First-principles data

KCsTeF₆ in P312
functional: BEEF-vdW
median energy of the optical transitions: 8.132 eV

Cd₃Sn₃Se₅Te in P4mm, cell parameters taken from Sn₃Ge₃Se₅Te
functional: BLYP
density of states within about 0.4 eV of the Fermi level: 0.181 states/eV per atom

Hg₂SrBaP₂ in P-3m1
functional: DFT (LDA)
volume: 25.2 Å³/atom

LuGeSi in Cmcm, cell parameters taken from YGeSi
functional: PBEsol+SOC
density of states within about 0.2 eV of the Fermi level: 0.407 states/eV per atom

MgTiAg4 in Cmmm, -1.5% uniaxial strain along [100]
functional: hybrid DFT (HSE06)
density of states within about 0.2 eV of the Fermi level: 0.310 states/eV per atom
energy relative to the unstrained cell: 2.043 meV/atom
uniaxial stress, positive in tension: -2.507 GPa

Pb₂Rh₃Ba in P6/mmm
functional: PBEsol+DMFT
largest lasting moment of a d shell in the paramagnet: 0.054 μB
largest instantaneous moment of a d shell: 1.113 μB
mass enhancement of the quasiparticles: 1.124

AlZr₂O in P6₃/mmc, cell parameters taken from Ti₂AlO
functional: DFT (r2SCAN)
bulk modulus: 331 GPa

Rh₅CrV₂ in Imm2
functional: PET-OMat-S (machine-learned potential)
energy of formation: -0.30 eV/atom

Cu₄PtSr in P-6m2
functional: SevenNet-l3i5 (machine-learned potential)
shear modulus (Hill average): 32.11 GPa
Young's modulus (Hill average): 86.11 GPa
elastic constant C11: 123.0 GPa
elastic constant C12: 65.46 GPa
elastic constant C13: 72.00 GPa
elastic constant C33: 151.4 GPa

Zn2SnO4 in I-42d, at 2.5 GPa
functional: hybrid DFT (HSE06)
calculated band gap: 2.77 eV

AlGa₆N₂P₅ in Cm
functional: PET-OMat-S (machine-learned potential)
elastic Debye temperature: 462.4 K

Sn₄Au₃Co in P-3m1
functional: BLYP
calculated band gap: 0.00 eV

EuB6 in Pm-3m
functional: hybrid DFT (HSE06)
net moment: 0.99 μB/atom
measured: saturation moment per atom 1 μB (cubic hexaboride)

PbLiRbF₆ in P312
functional: DFT (r2SCAN)
mean electron mass: 1.17 m_e

As₂S₂Se in R-3m, cell parameters taken from Sc₂S₂Se
functional: HSE06+D3(BJ)
calculated band gap: 0.94 eV
measured: unstrained As2S2Se (amorphous): optical gap 1.79 eV (298 K, photon energy where absorption coefficient is about 8 cm-1, optical transmission)

CaCu₂GeTe₄ in I-4
functional: DFT (r2SCAN)
remark: doubtful: the gap is so narrow that the bands may be inverted
mean electron mass: 0.06 m_e

PtZr₂SiGe in I4/m
functional: N12
energy of formation: -1.12 eV/atom

Zn₂SiO₄ in I-42d, uniaxial strain ∥ [001]: -3%
functional: rigid-ion Morse (force field)
volume: 11.3 Å³/atom
measured: unstrained Zn2SiO4 (R-3): volume 12.42 Å³/atom (diffraction)

AuSbTe₂ in Cmmm
functional: PET-MAD-S 1.6 (machine-learned potential)
lowest optical phonon at the zone centre (negative if imaginary): 60.03 cm⁻¹

W₃NbS₂Se₆ in P-6m2
functional: rev-vdW-DF2
volume: 20.3 Å³/atom

Pb₄CdSe₅ in I4/mmm, (110) plane strained biaxially by +2%
functional: hybrid DFT (HSE06)
volume: 29.5 Å³/atom

Y3AlTe6 in R-3, at 4 GPa
functional: LC-ωPBE
calculated smallest direct gap: 5.978 eV

Bi₂InAu₂ in P6₃/mmc, pressurized to 8 GPa
functional: DFT-PBEsol
density of states within about 0.2 eV of the Fermi level: 0.318 states/eV per atom

CdCu₂GeS₃Te in Cm
functional: hybrid DFT (HSE06)
energy of formation: -0.44 eV/atom

Ni₄CoFe₃ in P4/mmm
functional: DFT-PBEsol
net moment: 1.48 μB/atom

Zn₅MgS₃Te₃ in P3m1
functional: DFT-PBEsol
volume: 24.0 Å³/atom

PbSnPd₆In₄ in C2/m, (100) plane strained biaxially by +1%
functional: DFT (r2SCAN)
lattice constant a: 13.97 Å
lattice constant b: 4.693 Å
lattice constant c: 8.259 Å
density: 10.75 g/cm³
mean distance to the nearest neighbour: 2.789 Å
shortest distance from Pd to its first shell of neighbours: 2.723 Å

Fe₂As₂N₃Br₃ in P1, cell parameters taken from Fe₂P₂N₃Br₃
functional: DFT (LDA)
remark: doubtful
mean electron mass: 3.42 m_e

MnFe8Pt3Pd4 in P4mm
functional: DFT-PBEsol
bulk modulus: 203 GPa

Fr2SnH6 in P-3m1
functional: DFT (r2SCAN)
mean electron mass: 0.33 m_e

AlGaAsSb in P2/m
functional: PET-OMAD-S (machine-learned potential)
bulk modulus: 51 GPa

AlScHgSe₂Te₂ in C2
functional: MACE-MPA-0+D3(BJ) (machine-learned potential)
shear modulus (Hill average): 12.26 GPa
Young's modulus (Hill average): 32.06 GPa
Poisson's ratio (Hill average): 0.307
longitudinal speed of sound in a polycrystal: 2.857 km/s
transverse speed of sound in a polycrystal: 1.507 km/s
elastic Debye temperature: 161.2 K